DFT results

MACE-MPA-0 (machine-learned potential) predicts that Fe$_3$Pt$_2$PdNi$_6$ (No. 25) (remark: without LO-TO splitting) has a highest-frequency Γ mode without LO–TO splitting of 249 cm-1. RPA@r2SCAN predicts that B$_3$AlP$_3$As (No. 25) has a formation energy from the elements of -0.31 eV per atom. HSE06 hybrid DFT gives CdSnS (No. 156) a calculated bandgap of 0.00 eV. DFT (PBEsol) gives InSbSeTe$_2$ (No. 5) a mean density of states in a window of roughly ±0.2 eV centred on E$_F$ of 0.179 states/eV per atom. r2SCAN+D3(BJ) predicts that C$_7$H$_5$As (No. 7) has a CBM effective mass of 1.97 m₀. r2SCAN meta-GGA gives Al$_3$B$_4$N$_7$ (No. 160) (-0.5% uniaxial strain along [11-20]) a calculated bandgap of 3.65 eV. vdW-DF gives Y$_3$NbO$_7$ (No. 62) (on the lattice of La3NbO7) a calculated bandgap of 2.88 eV. rev-vdW-DF2 predicts that Hf$_4$AuGeC$_2$ (No. 187) has a mean density of states in a window of roughly ±0.2 eV centred on E$_F$ of 0.448 states/eV per atom. HSE06 hybrid DFT gives ordered Ba$_{0.5}$Sr$_{0.5}$CuSF (No. 99) a formation energy from the elements of -2.24 eV per atom. r2SCAN meta-GGA predicts that V$_3$N (No. 182) has a density ρ of 6.078 g/cm3, a ⟨d$_{NN}$⟩ of 1.963 angstrom, a unit-cell edge length a of 4.805 angstrom, a cell length c of 4.560 angstrom and a ⟨d$_{NN}$⟩ (V site, 2-fold coordination) of 1.963 angstrom. As measured, V3N (hexagonal) has a density of 5.98 g/cm³. DFT (PBEsol) predicts that CoTi$_2$Te$_4$ (No. 12) has a θ$_D$ from the mean sound velocity of 306.9 K. r2SCAN+rVV10 gives Sn$_2$ZrS$_4$Te$_2$ (No. 164) (-1.5% uniaxial strain along [11-20]) a volume of 25.9 A^3/atom. r2SCAN meta-GGA predicts that Cs$_3$TaSeTe$_3$ (No. 160) has a formation energy from the elements of -1.11 eV per atom. r2SCAN meta-GGA gives TaRhAu (I4mm) a volume of 16.3 A^3/atom. PBE0 predicts that CsSe$_3$ (No. 2) (+2.4% uniaxial strain along [001]) has a calculated smallest direct gap of 2.527 eV. HSE06 hybrid DFT gives CaSnS$_3$ (No. 63) (on the lattice of SrSnS3) a calculated bandgap of 1.19 eV. When CaSnS3 (orthorhombic, Pnma) is measured, the band gap is 1.72 eV (film). LDA (VWN) predicts that LaLiCu$_2$Ni$_2$ (No. 164) has a mean density of states in a window of roughly ±0.2 eV centred on E$_F$ of 0.545 states/eV per atom. HSE06+D3 gives Al$_2$NAs (No. 51) a calculated bandgap of 0.70 eV. BLYP predicts that Hf4Mo (R-3m) has a mean density of states in a window of roughly ±0.2 eV centred on E$_F$ of 0.861 states/eV per atom. DFT (PBEsol) predicts that WPd$_2$NiGe$_2$ (No. 115) has a mean density of states in a window of roughly ±0.2 eV centred on E$_F$ of 1.001 states/eV per atom. SevenNet-l3i5 (machine-learned potential) predicts that Ag$_5$Si (No. 12) has a volume of 17.6 A^3/atom. r2SCAN meta-GGA gives Mn$_2$AlSi (No. 139) (spins ferromagnetic) a mean density of states in a window of roughly ±0.4 eV centred on E$_F$ of 0.430 states/eV per atom, a near-E$_F$ spin polarization of -31.41 % and a maximum site-projected spin moment of 2.508 Bohr magnetons. DFT-LDA gives PdNi$_3$Au$_3$In$_5$ (No. 156) a volume of 18.1 A^3/atom. DFT (PBEsol) gives NaCl-type BaO a volume of 20.9 A^3/atom. MS2 predicts that 9R-ZnS has a volume of 19.5 A^3/atom. As measured, ZnS (8-layer polytype, P63mc) has a volume of 19.71 Å³/atom (diffraction). MACE-MPA-0 (machine-learned potential) predicts that CoAlGe (P42/mmc) has a volume of 14.8 A^3/atom. rVV10 gives C$_6$Al$_2$Cl$_{10}$N$_2$S$_4$ (No. 2) (at 1 GPa) (remark: doubtful) a CBM effective mass of 1.68 m₀. PET-OMat-S (machine-learned potential) predicts that Ag$_2$HgSnS$_2$Se$_2$ (No. 38) has a formation energy from the elements of -0.24 eV per atom. SevenNet-l3i5 (machine-learned potential) gives C$_3$Si (No. 51) (+1.5% biaxial strain in the (001) plane) (remark: doubtful: it relaxed to a cell whose proportions differ from the given one's by over 8%) a volume of 8.1 A^3/atom. DFT-LDA gives C10H10Cl4N2Pt (C2/m) (at 6 GPa) a CBM effective mass of 1.88 m₀. PBEsol+DMFT gives C$_{10}$H$_{24}$N$_2$NiO$_6$ (No. 5) a maximum PM-phase persistent d-shell moment of 1.853 Bohr magnetons and a maximum instantaneous local moment of a d shell of 1.892 Bohr magnetons. r2SCAN meta-GGA gives GeO$_2$ (No. 12) (-0.5% uniaxial strain along [001]) a volume of 21.5 A^3/atom. In the lab, unstrained GeO2 (P42/mnm) shows a volume of 9.21 Å³/atom (diffraction).